DFT results

Calculations on Ga3P2As (P3m1, trigonal) with GW (G0W0 from PBE) (remark: doubtful: the step to a band edge, which was taken from another method's bands, may not hold here) yield a theoretical bandgap of 1.69 eV.

With r²SCAN, we obtain for KBaI3 (P4/mbm, tetragonal) a theoretical minimum direct band gap of 3.905 eV.

Calculations on tantalum (Im-3m, cubic) with LAK yield a V/N of 19.0 Å³/atom. As measured, it has a volume of 18.01 Å³/atom (diffraction).

Calculations on Y3AlO6 (R3, rhombohedral) with PBEsol (remark: doubtful) yield a directionally averaged hole effective mass (harmonic mean) of 2.154 m_0.

Calculations on Ti2V3Mo3 (Pmm2, orthorhombic) with PET-OMat-S (machine-learned potential) yield a V/N of 15.1 Å³/atom.

Calculations on Fe9NiPtPd (Pm, monoclinic) with PET-OMat-S (machine-learned potential) yield a G_VRH of 42.76 GPa, a modulus of elasticity (Hill average) of 116.6 GPa, a Hill-averaged Poisson ratio of 0.363, an aggregate compressional wave velocity V_P of 4.565 km s⁻¹, a shear sound speed (polycrystalline) of 2.116 km s⁻¹ and a Debye temperature Θ_D from the average sound velocity of 305.8 K.

With MACE-MPA-0 (machine-learned potential), we obtain for an atomically thin sheet of WMoSe4 (+1.5% uniaxial strain in its plane, at right angles to a shortest lattice vector) (remark: without LO-TO splitting) an ω_max(Γ) of 314 cm⁻¹.

Calculations on Ni6TlAlN2 (P4/mmm) with MACE-MPA-0 (machine-learned potential) yield a V/N of 11.4 Å³/atom.

With PET-OMat-S (machine-learned potential), we obtain for Cd2Hg2S3Te (P3m1, trigonal) (remark: without LO-TO splitting) an ω_max(Γ) of 270 cm⁻¹.

Calculations on antifluorite Na2S (Fm-3m) (+1.6% biaxial strain in the (001) plane) with PET-OMat-S (machine-learned potential) (remark: without LO-TO splitting) yield an ω_max(Γ) of 185 cm⁻¹.

Calculations on LuYAl2O6 (Imm2, orthorhombic) with HSE06 yield a theoretical bandgap of 6.16 eV.

With PET-MAD-S 1.6 (machine-learned potential), we obtain for ZrTiSi2 (Cmmm, orthorhombic) a bulk modulus B_0 of 113 GPa.

With PBEsol, we obtain for CsKOs4O12 (I-4m2, tetragonal) a mass density of 7.256 g/cm³ and a mean nearest-neighbour distance of 2.024 Å.

Calculations on an atomically thin sheet of indium monoselenide with PBE yield an in-plane ⟨Y_2D⟩ of 47.15 N/m.

With PBE, we obtain for Li6O2ClBr (P4/mmm, tetragonal) an elastic modulus C33 of 88.75 GPa, an elastic modulus C44 of 44.46 GPa, a Hill-averaged Poisson ratio of 0.208, an aggregate compressional wave velocity V_P of 6.264 km s⁻¹, a shear sound speed (polycrystalline) of 3.803 km s⁻¹ and a Debye temperature Θ_D from the average sound velocity of 543.5 K.

With PBE, we obtain for an atomically thin sheet of Ga3Se2S (remark: doubtful) an electron affinity of 3.91 eV.

Calculations on Zr4Nb2C3N3 (P3m1, trigonal) with PBEsol yield an enthalpy of formation of -1.32 eV atom⁻¹.

With PBE, we obtain for cubic rubidium sulfide a lattice constant a of 7.835 Å, a mass density of 2.803 g/cm³, a mean nearest-neighbour distance of 3.393 Å, a distance from sulfur to the closest atom in its first coordination shell of 3.393 Å and a maximum first-shell bond length around sulfur of 3.393 Å. Experimentally, it has a = 7.665 Å (fluorite or antifluorite type) and a density of 2.91 g/cm³ (293 K).

With LAK, we obtain for wurtzite GaN (P63mc) (+3% biaxial strain in the (11-20) plane) a strain energy of 22.91 meV atom⁻¹ and an average in-plane stress (tensile positive) of 11.11 GPa.

With HSE06@PBE, we obtain for Ge2SbAsTe5 (P3m1, trigonal) (remark: doubtful: the step to a band edge, which was taken from another method's bands, may not hold here) a theoretical bandgap of 0.34 eV.

With PBEsol, we obtain for ScYO3 (R32) a V/N of 12.9 Å³/atom.

Calculations on MnFe2Ni3 (P4/mmm, tetragonal) (+0.8% biaxial strain in the (001) plane) with PET-OMat-S (machine-learned potential) yield a V/N of 11.4 Å³/atom.

Calculations on Zr2GeSiO8 (I-4) (-1% uniaxial strain along [100]) with rigid-ion Morse (force field) yield a strain energy of 1.202 meV atom⁻¹ and a uniaxial stress (tension positive) of -3.732 GPa.

With PET-OMAD-S+D3(BJ) (machine-learned potential), we obtain for MoSSe (P-6m2, hexagonal) (P-6m2 order with 5% unlike pairs) a relative energy E_rel (reference: P3m1 ordering) of 2.429 meV atom⁻¹.